Computed values

GW (G0W0 from r²SCAN) run on AgMgAsO4 (I-4) finished: calculated direct band gap = 5.37 eV, Z(VBM) = 0.78, renormalisation factor Z at the conduction-band minimum = 0.85, calculated energy gap including spin-orbit interaction = 4.92 eV, calculated min. direct gap (incl. SOC) = 5.30 eV
r²SCAN, corrected for spin-orbit coupling run on alpha-Li2IrO3 (C2/m) finished: calculated direct band gap = 0.52 eV [experiment: band gap = 0.34 eV (optical conductivity onset)]
GW (G0W0 from r²SCAN) run on Cu2MgSnS4 (I-42m) finished: calculated direct band gap = 1.45 eV, calculated energy gap including spin-orbit interaction = 1.43 eV, calculated min. direct gap (incl. SOC) = 1.43 eV [experiment: band gap = 1.6 eV]
GW (G0W0 from r²SCAN) run on CuAlSeS (I2_12_12_1) finished: calculated direct band gap = 2.82 eV, calculated energy gap including spin-orbit interaction = 2.81 eV, calculated min. direct gap (incl. SOC) = 2.81 eV
hybrid DFT (HSE06) run on Cs2LiMn(CN)6 (C2/m) finished: calculated direct band gap = 2.46 eV
GW (G0W0 from r²SCAN) run on As2Te2S (P-1) finished: calculated direct band gap = 1.07 eV, calculated energy gap including spin-orbit interaction = 0.87 eV, calculated min. direct gap (incl. SOC) = 1.05 eV
GW (G0W0 from r²SCAN) run on AlCrV2O6 (R3) finished: calculated direct band gap = 0.89 eV, calculated energy gap including spin-orbit interaction = 0.82 eV, Z(VBM) = 0.58, renormalisation factor Z at the conduction-band minimum = 0.58
hybrid DFT (HSE06) run on SrPbZn2F8 (I-4) finished: calculated direct band gap = 6.55 eV
G0W0 from r²SCAN, plus r²SCAN's shift by spin-orbit coupling run on zinc-blende CuBr, at the r2SCAN geometry finished: calculated direct band gap = 2.43 eV [experiment: band gap = 2.91 eV (γ, 298 K, direct)]
r²SCAN+U run on CaVO3 (C2/c) finished: calculated direct band gap = 0.29 eV
GW (G0W0 from r²SCAN) run on CuInSnSe4 (I-4) finished: calculated direct band gap = 1.28 eV, calculated energy gap including spin-orbit interaction = 1.21 eV, calculated min. direct gap (incl. SOC) = 1.21 eV [experiment: CuInSnSe4 (tetragonal): band gap = 0.71 eV]
hybrid DFT (HSE06) run on Na3MnH6 (Fm-3m) finished: calculated direct band gap = 2.76 eV
GW (G0W0 from HSE06) run on Cu2InGaSe4 (I-42m) finished: calculated direct band gap = 1.13 eV, calculated energy gap including spin-orbit interaction = 1.09 eV, calculated min. direct gap (incl. SOC) = 1.09 eV
GW (G0W0 from r²SCAN) run on Ca2HfTiO6 (P2_1/c) finished: calculated direct band gap = 4.98 eV, calculated energy gap including spin-orbit interaction = 4.96 eV, calculated min. direct gap (incl. SOC) = 4.96 eV
hybrid DFT (HSE06) run on Li3MnV2S6 (C2/m) finished: calculated direct band gap = 1.12 eV
GW (G0W0 from r²SCAN) run on CuMg2AlSe4 (I-42m) finished: calculated direct band gap = 3.08 eV, calculated energy gap including spin-orbit interaction = 3.06 eV, calculated min. direct gap (incl. SOC) = 3.06 eV
G0W0 from HSE06 run on PbVO2(SeO3)F (Pbca), at the r2SCAN geometry finished: calculated direct band gap = 5.02 eV
GW (G0W0 from r²SCAN) run on 3R-CuGaO2 finished: calculated direct band gap = 3.67 eV, calculated energy gap including spin-orbit interaction = 2.44 eV, calculated min. direct gap (incl. SOC) = 3.62 eV [experiment: band gap = 2.55 eV (powder, optical absorption); CuGaO2 (Pna21): band gap = 1.47 eV (powder, diffuse reflectance absorption edge)]
GW (G0W0 from HSE06) run on Ag2BeSnTe4 (I-42m) finished: calculated direct band gap = 0.56 eV
GW (G0W0 from r²SCAN) run on Cu3PSe2S2 (Pmn2_1) finished: calculated direct band gap = 1.48 eV, calculated energy gap including spin-orbit interaction = 1.47 eV, calculated min. direct gap (incl. SOC) = 1.47 eV
GW (G0W0 from HSE06) run on CuGeSiP3 (Cm) finished: calculated direct band gap = 0.63 eV, Z(VBM) = 0.77, renormalisation factor Z at the conduction-band minimum = 0.79
hybrid DFT (HSE06) run on RbPuV2O8 (C2/m) finished: calculated direct band gap = 2.60 eV
GW (G0W0 from HSE06) run on AgAsSe2 (R-3m) finished: calculated direct band gap = 1.19 eV, calculated energy gap including spin-orbit interaction = 0.39 eV, calculated min. direct gap (incl. SOC) = 1.17 eV [experiment: AgAsSe2 (rocksalt (B1), Fm-3m): band gap = 0.9 eV]
GW (G0W0 from r²SCAN) run on chalcopyrite CuAlS2 (I-42d) finished: calculated direct band gap = 3.32 eV, calculated energy gap including spin-orbit interaction = 3.31 eV, calculated min. direct gap (incl. SOC) = 3.31 eV [experiment: band gap = 3.49 eV (chalcopyrite), band gap = 3.5 eV (chalcopyrite, 298 K)]
hybrid DFT (HSE06) run on PuNF (P4/nmm) finished: calculated direct band gap = 1.68 eV
hybrid DFT (HSE06) run on Ra2BiF8 (Imm2) finished: calculated direct band gap = 1.58 eV, calculated energy gap including spin-orbit interaction = 1.47 eV
GW (G0W0 from HSE06) run on stannite Ag2CdSnSe4 finished: calculated direct band gap = 1.11 eV, calculated energy gap including spin-orbit interaction = 1.05 eV, calculated min. direct gap (incl. SOC) = 1.05 eV
r²SCAN+rVV10 run on Ba4PS2 (Cmcm) finished: calculated direct band gap = 0.18 eV
hybrid DFT (HSE06) run on BaPr2FeS5 (I4/mcm) (remark: 4f levels left out) finished: calculated direct band gap = 1.76 eV
GW (G0W0 from r²SCAN) run on BaLaCuSeS2 (Cmcm) finished: calculated direct band gap = 2.61 eV, calculated energy gap including spin-orbit interaction = 2.46 eV, calculated min. direct gap (incl. SOC) = 2.60 eV
GW (G0W0 from r²SCAN) run on ZnCrF6 (R-3) finished: calculated direct band gap = 2.97 eV, calculated energy gap including spin-orbit interaction = 2.88 eV
hybrid DFT (HSE06) run on Fr2CuF8 (I4/mmm) finished: calculated direct band gap = 2.28 eV, calculated energy gap including spin-orbit interaction = 2.28 eV